Computed values

With PBE, we obtain for the monoclinic CSi2N4(010) surface [No. 11] (6.9 Å thick film) an electron affinity of 4.29 eV.
With HSE06@PBE, we obtain for the zinc-blende AlP(110) surface [No. 216] (5.8 Å thick film) a calculated band gap of 1.12 eV. Experimentally, bulk AlP (F-43m) has a band gap of 2.5 eV (4 K, excitonic edge of the indirect gap).